DFT results

Q: What does MS2 give for Mn₆MgInC₂ in Fm-3m (AFM, alternating (111) planes) (remark: doubtful: the cell isn't fully relaxed)?
A: The volume is 11.9 Å³/atom.

Task: estimate the DFT-PBEsol result for GeInSbSe₄ in I-4m2.
Answer: volume 24.7 Å³/atom

Q: What does GFN1-xTB (tight binding) give for NbMoS₃Se in P3m1 ((10-10) biaxial strain, ε = +2.4%)?
A: The volume is 18.0 Å³/atom.

Task: estimate the DFT-PBE result for cubic boron monophosphide.
Answer: volume 11.8 Å³/atom
Experimentally, it has a volume of 11.68 Å³/atom (diffraction).

Task: estimate the SevenNet-l3i5 (machine-learned potential) result for NaLaHf₂O₆ in Fm-3m.
Answer: volume 13.9 Å³/atom

Q: What does DFT (LDA) give for CdI2-type platinum(IV) selenide?
A: The volume is 19.2 Å³/atom.
Measurements on it find a volume of 20.18 Å³/atom (diffraction).

Task: estimate the MACE-MPA-0 (machine-learned potential) result for NaBiO₂ in C2/c (-0.75% axial strain in the [001] direction).
Answer: volume 15.9 Å³/atom
In the lab, unstrained NaBiO2 (C2/c) shows a volume of 15.60 Å³/atom (diffraction).

Q: What does RPBE give for magnesium silicon nitride in P3m1 ((0001) biaxial strain, ε = +1.5%)?
A: The volume is 11.6 Å³/atom.

Q: What does EAM (force field) give for TaCuAl in Amm2 (at p = 6 GPa)?
A: The volume is 14.5 Å³/atom.

Task: estimate the DFT (LDA) result for Hf₂Ag in I4/mmm ((001) biaxial strain, ε = +3%).
Answer: volume 19.6 Å³/atom

Task: estimate the PET-OMAD-S (machine-learned potential) result for Li₇Ge₂ in Cmmm.
Answer: volume 14.8 Å³/atom

Q: What does DFT-PBEsol give for Sc2AlGaO6 in Cm (at 12 GPa)?
A: The volume is 10.2 Å³/atom.

Q: What does DFT (r2SCAN) give for In2GaAlP4 in R3m?
A: The volume is 22.9 Å³/atom.

Q: What does MACE-MPA-0 (machine-learned potential) give for Mg₂CdZn₃O₆ in Cm?
A: The volume is 13.0 Å³/atom.

Q: What does PET-MAD-S 1.6 (machine-learned potential) give for PF₄Cl in P4/nmm?
A: The volume is 16.4 Å³/atom.

Task: estimate the PET-MAD-S 1.6 (machine-learned potential) result for Nb₂AsP in Cm (-4.5% axial strain in the [100] direction).
Answer: volume 16.4 Å³/atom